ditungsten nitride (space group P3̄1m) was studied in OFR2, where its V/N equals 12.2 A^3/atom.

RhNi₃Cu₄ (space group I4/mmm) (P = 5 GPa) was studied in MACE-MPA-0 (machine-learned potential), where its V/N equals 11.6 A^3/atom.

ThFe₂Si₂ (space group I4/mmm) (-2.4% uniaxial strain parallel to [100]) was studied in r2SCAN meta-GGA, where its V/N equals 15.4 A^3/atom.

Within PET-OMat-S (machine-learned potential), scheelite-type lutetium orthovanadate (space group I4₁/a) (+2.4% uniaxial strain parallel to [100]) is found to have a V/N of 11.6 A^3/atom. When unstrained LuVO4 (I41/amd) is measured, the volume is 12.80 Å³/atom (298 K, diffraction).